Computed values

At the DFT-PBEsol level, Ca4SbTe2Br [Cccm] (remark: doubtful) shows a mean electron effective mass of 0.28 m_e.
At the DFT-HSE06 level, Ga3In2BAs6 [Pm] shows an onset of strong absorption (10 per μm) of 2.273 eV, a reflectance at 589 nm of 34.81 %, a refractive index at 589 nm of 3.850, an extinction coefficient at 589 nm of 0.318, a refractive index at 193 nm of 1.644 and an extinction coefficient at 193 nm of 2.800.
According to DD-r2SCANH, a neutral N monovacancy in NiC2N2S2 [C2/m] (42 atoms/cell) has a calculated widest gap near the Fermi level of 1.366 eV, a net spin moment of the cell of 11 μB and a largest spin moment on one atom of 1.579 μB. Experimentally, undoped NiC2N2S2 (C2/m) has a band gap of 2.5 eV (powder, diffuse reflectance).
According to r2SCAN+SOC, Sn substituting for Ti in TiPdTe4 [P-3m1] (1 in 4) (remark: doubtful: it includes the strain energy of another functional's geometry) has a substitution energy of 1.9 eV.
According to DFT-HSE06, a neutral O monovacancy (site 4 of 6) in NbTaSnO6 [Cm] (27-atom host supercell, chemical potentials taken from the elemental phases) has a formation energy of 4.8 eV.
At the DFT-PBEsol level, TaYGe(1 0 0) [P4/nmm] (d_slab = 10.0 Å) shows a density of states within about 0.2 eV of the Fermi level of 0.985 states/eV per atom.
According to WC, AlZnCa4(1 1 0) [P4/mmm] (d_slab = 5.2 Å) (remark: doubtful: it includes the strain energy of another functional's geometry) has a surface energy of 0.7 J/m2.
At the DFT (LDA) level, a neutral N monovacancy (next to 3 Ga and 1 Sc) in AlScGa3InN6 [R3] (24-atom host supercell, chemical potentials taken from the elemental phases) (remark: doubtful: it includes the strain energy of another functional's geometry) shows a formation energy of 3.8 eV.
At the DFT-r2SCAN level, PdCoV2(1 1 0) [P4/mmm] (d_slab = 7.4 Å) shows a density of states within about 0.2 eV of the Fermi level of 1.002 states/eV per atom.
According to r2SCAN+D3(BJ), InBiO3(11-20) [R3c] (d_slab = 8.8 Å) has an ionization energy of 6.1 eV.
According to DFT-HSE06, Pt4Fe(1 1 0) [I4/m] (d_slab = 13.0 Å) has a density of states within about 0.2 eV of the Fermi level of 0.458 states/eV per atom, a spin polarisation near the Fermi level of -35.19 % and a largest spin moment on one atom of 3.767 μB.
At the r2SCAN+rVV10 level, a neutral Fe antisite on the Mn site in Fe4MnSc [F-43m] (24 atoms/cell) shows a density of states within about 0.4 eV of the Fermi level of 1.090 states/eV per atom, a spin polarisation near the Fermi level of -55.11 %, a net spin moment of the cell of 50.47 μB and a largest spin moment on one atom of 3.822 μB.